DFT results

At the MACE-MPA-0 (machine-learned potential) level, ScInSe3 (space group Cm, monoclinic) shows an average volume per atom of 26 Å3/atom. According to SevenNet-l3i5+D3(BJ) (machine-learned potential), CuAu-ordered Ga2PAs has a formation enthalpy of -0.4 eV atom⁻¹. According to Stillinger-Weber (force field), CdZnSeTe (space group Pmm2, orthorhombic) (+1% biaxial strain in the (001) plane) has an average volume per atom of 28 Å3/atom. At the SevenNet-l3i5 (machine-learned potential) level, Cs2RbCl3 (space group I4/mmm, tetragonal) shows a bulk elastic modulus of 9 GPa. According to PET-OMAD-S (machine-learned potential), HfTi3N2 (space group Pmn21, orthorhombic) has an average volume per atom of 13 Å3/atom. At the GW (G₀W₀@PBEsol) level, Cd2SeTe (space group P3m1) shows a calculated direct band gap of 0.771 eV. According to WC, half-Heusler TaFeSb (remark: without LO-TO splitting) has a highest optical phonon frequency at Γ of 275 1/cm. At the DFT-r2SCAN level, InAuAl2P4 (space group Pmm2) (-2.4% uniaxial strain along [010]) shows an electronic DOS in a window of about ±0.2 eV centered on the Fermi energy of 0.285 states/eV per atom. At the DFT-r2SCAN level, 3C-silicon carbide (space group F-43m, cubic) shows a formation enthalpy of -0.4 eV atom⁻¹. As measured, SiC (F-43m) has a formation enthalpy of -62.7 kJ/mol (3C, 298 K). At the AM05+SOC level, L10 ZnPd (space group P4/mmm, tetragonal) shows an electronic DOS in a window of about ±0.2 eV centered on the Fermi energy of 0.221 states/eV per atom and a mean Fermi velocity ⟨vF⟩ of 11.09 10⁵ m/s. According to DFT-PBE, Ta4Si3Ge (space group Pmmm, orthorhombic) has a formation enthalpy of -0.2 eV atom⁻¹. At the DFT-PBEsol level, Hg3SeTe2 (space group P-3m1, trigonal) (on the lattice of Cd3SeTe2) shows an electronic DOS in a window of about ±0.2 eV centered on the Fermi energy of 0.507 states/eV per atom. According to DFT-PBEsol, TaVO4 (space group P-421m, tetragonal) (no spin) has an a-axis length of 4.705 Å, a cell length c of 5.794 Å, a mass density of 7.661 g/cc and a ⟨dNN⟩ of 1.962 Å. At the DFT-PBEsol level, CsCuVN2 (space group P-4m2, tetragonal) shows a formation enthalpy of -0.3 eV atom⁻¹. At the DFT (LDA) level, TaNb3Co12 (space group Pmm2) shows an electronic DOS in a window of about ±0.4 eV centered on the Fermi energy of 1.118 states/eV per atom. According to DFT-r2SCAN, Ba2TiZrO6 (space group P4/mmm, tetragonal) has an average volume per atom of 14 Å3/atom. At the rev-vdW-DF2 level, AuYH4 (space group Cmmm) shows a mass density of 7.393 g/cc, a ⟨dNN⟩ of 1.787 Å, an a-axis length of 4.672 Å, a cell length b of 6.404 Å, a cell length c of 4.353 Å and a mean bond length between the Y site and its 2 nearest neighbours of 2.175 Å. According to PET-OMat-S (machine-learned potential), BAl5N5P (space group P3m1, trigonal) has an average volume per atom of 11 Å3/atom. According to DFT-PBEsol, MgTiCo6C2 (space group P4/mmm, tetragonal) (-1% uniaxial strain along [100]) has a cell length c of 7.476 Å, a mass density of 7.317 g/cc, a ⟨dNN⟩ of 1.998 Å, a min. Ti–1NN distance of 2.540 Å, a longest center-to-vertex distance in the Ti coordination polyhedron of 2.613 Å and an avg. transverse strain εT of 0.240 %. According to PET-OMAD-S (machine-learned potential), WSiAs (space group P4/nmm) has a bulk elastic modulus of 178 GPa. According to DFT-PBEsol, L12 TiCo3 (space group Pm-3m) has a mass density of 8.381 g/cc, a ⟨dNN⟩ of 2.506 Å, an a-axis length of 3.544 Å and a mean bond length between the Ti site and its 12 nearest neighbours of 2.506 Å. Experiment gives it a = 3.614 Å (diffraction). At the DFT-PBEsol level, FeZnTe2 (space group R3m, rhombohedral) (remark: not the ground state) shows an electronic DOS in a window of about ±0.2 eV centered on the Fermi energy of 1.343 states/eV per atom, a mean Fermi velocity ⟨vF⟩ of 1.346 10⁵ m/s, an electron spin polarization in an energy window around EF of -76.61 % and a maximum spin magnetic moment on a single atom of 2.923 μB. At the HSE06@PBE level, o-hafnium oxide (space group Pca21, orthorhombic) shows a calculated direct band gap of 6.520 eV. When HfO2 (monoclinic, P21/c) is measured, the smallest direct gap is 5.61 eV (powder, 300 K, diffuse reflectance). At the DFT-PBEsol level, beta-Si3N4 (space group P63/m) (-2.4% uniaxial strain along [1-100]) shows an average volume per atom of 10 Å3/atom. As measured, unstrained Si3N4 (P63/m) has a volume of 10.40 Å³/atom (295 K, diffraction).